compound, symmetry, system, theory, remark, result, expt.
Co, Fm-3m, -, LDA, -, longitudinal speed of sound in a polycrystal 6.640 km/s; transverse speed of sound in a polycrystal 3.572 km/s; elastic Debye temperature 550.5 K, "Debye temperature 410 K (cubic); Co (P63/mmc): longitudinal speed of sound 5.73 km/s (298 K), transverse speed of sound 3.1 km/s (293 K)"
Nb5C6, "P63/mcm, #193", applied [11-20]–[0001] shear of +1.8%, PET-OMat-S (machine-learned potential), -, energy relative to the unstrained cell 1.438 meV/atom; shear stress 2.107 GPa, -
LaSbIn2O6, P-3m1, -, PBE0@PBE, -, theoretical band gap 2.4 eV, -
PtPdNi2Ge4, "Pm, #6", -1% equibiaxial strain in (001), r2SCAN, "doubtful: the average over energy may be far from the value at the Fermi level itself, and can even change the other way", density of states within about 0.2 eV of the Fermi level 0.295 states/eV per atom, -
CoCu3Al4, P3m1, -, PBEsol, -, magnetic moment 0.1 μB/atom, -
PbPd3S4, "Pmmm, #47", -, PET-OMat-S (machine-learned potential), -, formation energy -0.3 eV/atom, -
CoPtPd2Si4, "Pm, #6", "+3% strain along [010], no Poisson relaxation", PBEsol, -, "density of states within about 0.2 eV of the Fermi level 0.263 states/eV per atom; energy relative to the unstrained cell 8.075 meV/atom; uniaxial stress, positive in tension 6.213 GPa", -
ZnSiO3 ilmenite, -, -, PBEsol, doubtful: it includes the strain energy of another functional's geometry, formation energy -2.2 eV/atom, "ZnSiO3 (phase not stated): formation enthalpy -294.6 kcal/mol, or -2.555 eV/atom (298 K)"
Cs2Se, "P63/mmc, #194", P = 0.5 GPa, LDA, -, electron effective mass 0.26 m_e, -
BaPbO3, "Imma, #74", uniaxial strain ε = +1% along [100], PET-OMAD-S (machine-learned potential), -, volume 16 Å³/atom, unstrained BaPbO3 (Imma): volume 15.44 Å³/atom (diffraction)
GaYO3, R-3c, on the lattice of GaInO3, revPBE, -, theoretical smallest direct gap 4.188 eV, -
LaLuO3, "P63/mmc, #194", P = 4 GPa, PW91, -, theoretical band gap 3.3 eV, "LaLuO3 (Pnma): optical gap 5.6 eV (at an unstated temperature, on a single crystal)"